First-principles data

According to DFT-r2SCAN, Lu3B5O12 [No. 53] has a bulk modulus of 211 GPa.
At the r2SCAN+rVV10 level, HfSe3 [P21/m] shows a bulk modulus of 39 GPa.
At the DFT-r2SCAN level, Rh6In2Si [No. 225] shows a bulk modulus of 191 GPa.
According to r2SCAN+rVV10, Zr7N8 [P-1] has a bulk modulus of 238 GPa.
At the DFT-r2SCAN level, Be4TeO7 [F-43m] shows a bulk modulus of 201 GPa.
According to DFT-r2SCAN, Pd3Ag4 [R-3m] has a bulk modulus of 136 GPa.
According to r2SCAN+U, potassium cuprate(III) (KCuO2) [No. 63] has a bulk modulus of 41 GPa.
According to DFT-r2SCAN, Zr3C2Bi [No. 194] has a bulk modulus of 147 GPa.
At the DFT-r2SCAN level, CsBaBi2 [Pmmm] shows a bulk modulus of 16 GPa.
At the DFT-r2SCAN level, Fe9ZnGe2 [No. 123] shows a bulk modulus of 153 GPa.
At the r2SCAN+rVV10 level, Hg3HfSe2Cl6 [No. 14] shows a bulk modulus of 25 GPa.
According to r2SCAN+U, lithium chromium titanate (LiCrTiO4) [No. 95] has a bulk modulus of 137 GPa.
At the DFT-r2SCAN level, Y6Ag2In [No. 71] shows a bulk modulus of 54 GPa.
At the r2SCAN+rVV10 level, PdInSn2 [No. 123] shows a bulk modulus of 77 GPa.
At the DFT-r2SCAN level, BaLaGa3O7 [No. 35] shows a bulk modulus of 105 GPa.
At the DFT-r2SCAN level, TmFe2Si2 [No. 139] shows a bulk modulus of 134 GPa.
At the r2SCAN+rVV10 level, C15 TaCr2 shows a bulk modulus of 265 GPa.
At the r2SCAN+rVV10 level, MgHgS2 [P-4m2] shows a bulk modulus of 61 GPa.
Experimentally, B2O3 (Cmc21) has a bulk modulus of 169 GPa (powder, synchrotron X-ray diffraction in a diamond anvil cell). At the DFT-r2SCAN level, boron oxide-I shows a bulk modulus of 52 GPa.
According to DFT-r2SCAN, NaSr3RuO6 [No. 167] has a bulk modulus of 104 GPa.
At the DFT-r2SCAN level, SrGaP [No. 62] shows a bulk modulus of 51 GPa.
At the r2SCAN+rVV10 level, ScBe3As3 [No. 148] shows a bulk modulus of 83 GPa.
At the DFT-r2SCAN level, HfNbC2 [I41/amd] shows a bulk modulus of 280 GPa.
At the DFT-r2SCAN level, Co2TiGa [Fm-3m] shows a bulk modulus of 176 GPa.